## CoP3 [Im-3]
r2SCAN meta-GGA results
calculated electronic band gap: 0.0 eV
lab value: optical gap 0.45 eV (at an unstated temperature)

## tetragonal Mo1 N1 Sc2 [P4/mmm]
r2SCAN meta-GGA results
magnetic moment per atom: 0.0 μ_B/atom